{"formula": "tetragonal intermetallic In2PtAg", "sg": "P4/mmm", "xc": "optB88-vdW", "volume [Å³/atom]": 20}
{"formula": "hexagonal Zr3C2As", "sg": "P63/mmc", "xc": "DFT-r2SCAN", "volume [Å³/atom]": 15}
{"formula": "rhombohedral Al7P2As3Sb2", "sg": "R3m", "xc": "DFT-r2SCAN", "volume [Å³/atom]": 24}
{"formula": "cubic Ca3InO (calcium indium oxide)", "sg": "Pm-3m", "case": "at 2 GPa", "xc": "DFT-HSE06", "volume [Å³/atom]": 22}
{"formula": "tetragonal CdPd5As (cadmium palladium arsenide)", "sg": "P4/mmm", "xc": "DFT-HSE06", "volume [Å³/atom]": 16}
{"formula": "monoclinic Hf2MoVN2 (hafnium molybdenum vanadium nitride)", "sg": "Pm", "xc": "DFT-r2SCAN", "volume [Å³/atom]": 13}
{"formula": "tetragonal diniobium nitride (Nb2N)", "sg": "P42/mnm", "xc": "DFT (LDA)", "volume [Å³/atom]": 13}
{"formula": "monoclinic Sr2N2F", "sg": "C2/c", "xc": "DFT-PBEsol", "remark": "doubtful: two programs disagree under PBEsol", "volume [Å³/atom]": 17}
{"formula": "cubic intermetallic ZrRhCuSn", "sg": "F-43m", "xc": "DFT-HSE06", "volume [Å³/atom]": 17}
{"formula": "trigonal PbGe (lead germanide)", "sg": "P3m1", "xc": "BLYP", "volume [Å³/atom]": 35}
{"formula": "trigonal InGaSSe", "sg": "P3m1", "xc": "vdW-DF3-opt1", "volume [Å³/atom]": 25}
{"formula": "tetragonal intermetallic PdNi2Al", "sg": "P4/mmm", "case": "-0.5% uniaxial strain along [001]", "xc": "DFT-r2SCAN", "volume [Å³/atom]": 12}
{"formula": "monoclinic Li3PTeSe3", "sg": "Cm", "xc": "PET-MAD-S 1.6+D3(BJ) (machine-learned potential)", "volume [Å³/atom]": 24}
{"formula": "Pd", "sg": "Fm-3m", "case": "+0.75% biaxial strain in the (111) plane", "xc": "MEAM (force field)", "volume [Å³/atom]": 15, "expt.": "unstrained Pd (Fm-3m): volume 14.71 Å³/atom (diffraction)"}
{"formula": "rhombohedral Ga4Bi3As (gallium bismuth arsenide)", "sg": "R3m", "xc": "DFT-r2SCAN", "volume [Å³/atom]": 30}
{"formula": "orthorhombic SrCa2SiCl2", "sg": "Immm", "xc": "DFT-r2SCAN", "volume [Å³/atom]": 28}
{"formula": "NbV2Al3", "sg": "C2/m", "xc": "r2SCAN-L", "volume [Å³/atom]": 15}
{"formula": "tetragonal Ga2AlP2As", "sg": "I-4m2", "case": "at 1 GPa", "xc": "GFN1-xTB (tight binding)", "volume [Å³/atom]": 22}
{"formula": "anatase titania", "xc": "PET-MAD-S 1.6 (machine-learned potential)", "volume [Å³/atom]": 11, "expt.": "volume 11.17 Å³/atom (diffraction)"}
{"formula": "monoclinic intermetallic NbGa", "sg": "P21/m", "xc": "rMS-RPBEl", "volume [Å³/atom]": 16}
{"formula": "Zn2Hg2SSe3", "sg": "P3m1", "xc": "DFT-PBEsol", "volume [Å³/atom]": 25}
{"formula": "orthorhombic rubidium hydrogen sulfide (RbHS)", "sg": "Cmcm", "case": "at 3 GPa", "xc": "DFT-PBEsol", "volume [Å³/atom]": 21}
{"formula": "Ti2VZn", "sg": "P4/mmm", "xc": "rVV10", "volume [Å³/atom]": 16}
{"formula": "rhombohedral Na2SiSeO6", "sg": "R3", "case": "+2.25% biaxial strain in the (11-20) plane", "xc": "PET-OMat-S (machine-learned potential)", "volume [Å³/atom]": 11}